Calculated properties

Rb4K2OTe2 (I4/mmm) / DFT (r2SCAN) / crystallographic density Dx: 3.490 g/cm3 / nearest-neighbor distance averaged over all atoms: 2.859 Å / a: 7.684 Å / c-axis length: 11.14 Å / mean shortest distance from Rb to any other atom: 2.621 Å / mean shortest distance from K to any other atom: 2.516 Å
vanadium nitride V3N (P6_322) / MS-B86bl / volume per atom: 11 Å3/atom
Nb2Au3 intermetallic (Immm) / r2SCAN+SOC / volume per atom: 17 Å3/atom
Mg3Cd3S4Se2 (P4mm) / GW (G0W0@HSE06) / calculated Eg^dir: 2.545 eV
B2NP (P-4m2), under biaxial strain of +2.4% in the (110) plane / DFT (PBEsol) / min. optical phonon freq. at Γ (imag. as negative): 249.4 cm^-1 / κl,avg (300 K): 62.40 W/m·K / lattice thermal conductivity κ⊥ (normal to c) at 300 K: 68.24 W/m·K / lattice contribution to the c-axis thermal conductivity at 300 K: 50.72 W/m·K / average lattice thermal conductivity of the isotopically pure crystal at 300 K: 65.21 W/m·K
rubidium platinum selenide RbPt2Se3 (R-3m), at the lattice parameters of CsPt2Se3 / hybrid DFT (HSE06) / calculated Eg^dir: 1.835 eV
Hf2Si3C4Ge (R3m), pressure: 6 GPa / optB88-vdW / average DOS within approximately ±0.2 eV of the Fermi level: 0.290 states/eV per atom
LaAuSO2 (P2_1), biaxially strained by -3.6% in the (001) plane, cell otherwise fixed / hybrid DFT (HSE06) / calculated energy gap: 2.3 eV
Li5NBr2 (Immm), at 8 GPa / HISS / calculated Eg^dir: 4.063 eV
Hf2SeS (Imma) / PET-OMat-S (machine-learned potential) / min. optical phonon freq. at Γ (imag. as negative): 72.15 cm^-1
IrNiCu intermetallic (I4mm) / HISS / volume per atom: 12 Å3/atom
manganese cadmium silicide Mn2CdSi (P4/mmm) / optPBE-vdW / magnetic moment: 1.2 Bohr magnetons per atom
Ba2LaTaO6 (R-3), -2% biaxial strain in the (0001) plane / r2SCAN+D3(BJ)-ATM / calculated Eg^dir: 4.356 eV
zinc-blende gallium(III) phosphide (F-43m) / DFT (r2SCAN) / volume per atom: 20 Å3/atom; vs experiment: volume 20.24 Å³/atom (diffraction)
AlB2N3 (Imm2), pressure: 4 GPa / hybrid DFT (HSE06) / calculated energy gap: 4.5 eV
InAlB2P4 (Pmm2) / PBEsol+D3 (remark: doubtful) / directional harmonic mean hole mass ⟨1/mh*⟩⁻¹: 0.392 mₑ
magnesium zirconium nitride MgZrN2 (I4_1/amd), under biaxial strain of -1% in the (001) plane / hybrid DFT (HSE06) / calculated Eg^dir: 1.653 eV
TeSbBr (P3m1) / PBE0 / calculated energy gap: 2.0 eV
potassium lithium antimonide KLi2Sb (Pmmn) / PET-OMAD-S+D3(BJ) (machine-learned potential) (remark: doubtful) / κl,avg (300 K): 2.197 W/m·K / average lattice thermal conductivity of the isotopically pure crystal at 300 K: 2.215 W/m·K
TiCrRu5Ir (Amm2) / PBEsol+DMFT / largest long-lived d-shell local moment in the paramagnetic state: 0.303 μB / maximum instantaneous local moment of a d shell: 2.087 μB / m*/m_band: 1.215
rubidium mercury bismuth bromide RbHgBiBr6 (P312) / MS-PBEl / electron band mass: 1.14 mₑ
Ga4PSb3 (R3m) / rSCAN / average DOS within approximately ±0.2 eV of the Fermi level: 0.034 states/eV per atom
YAuAgAl intermetallic (F-43m) / hybrid DFT (HSE06) / formation enthalpy: -0.6 eV/atom
La3N2S (C2/m) / DFT (r2SCAN) / volume per atom: 21 Å3/atom
magnesium niobium iodide MgNbI4 (R-3m) / DFT (LDA) / average DOS within approximately ±0.2 eV of the Fermi level: 0.478 states/eV per atom
InYCu4 intermetallic (F-43m) / hybrid DFT (HSE06) / min. optical phonon freq. at Γ (imag. as negative): 110.1 cm^-1
RhAsSe (P2_13), under biaxial strain of +1.5% in the (111) plane / DFT (r2SCAN) / volume per atom: 18 Å3/atom
indium(III) phosphide (Cmc2_1) / GFN1-xTB (tight binding) / volume per atom: 27 Å3/atom; vs experiment: InP (F-43m): volume 25.27 Å³/atom (diffraction)
cesium potassium sulfide CsKS (P4/nmm) / DFT (PBEsol) / elastic constant C13: 15.01 GPa / elastic constant C33: 33.25 GPa / elastic constant C44: 6.38 GPa / Voigt-Reuss-Hill Poisson ratio ν_VRH: 0.315 / longitudinal wave velocity of the polycrystalline aggregate: 2.961 km s⁻¹ / transverse wave speed cT in a polycrystalline solid: 1.539 km s⁻¹
MgZrTa intermetallic (Cmme) / HSE12 / calculated energy gap: 0.0 eV
Rb3SeO4H (P-43m) / DFT (LDA) / compression modulus: 32 GPa
ordered MgAl2.5In0.5 (C222) / DFT (PBEsol) / volume per atom: 18 Å3/atom